First-principles data

| Compound | Space group | Method | ΔH_f [eV/atom] | measured |
|---|---|---|---|---|
| orthorhombic strontium cerium oxide | - | HSE06 | -3.20 | formation enthalpy = -1687 kJ/mol (298.15 K, solution calorimetry in HCl + KI) |
| rhombohedral In2 N1 Ti2 | R-3m | r²SCAN+rVV10 | -0.97 | - |
| orthorhombic indium orthotantalate | Pbcn | r2SCAN | -2.53 | - |
| hexagonal ordered Mg0.875Cd0.125 | P-6m2 | r2SCAN | -0.03 | - |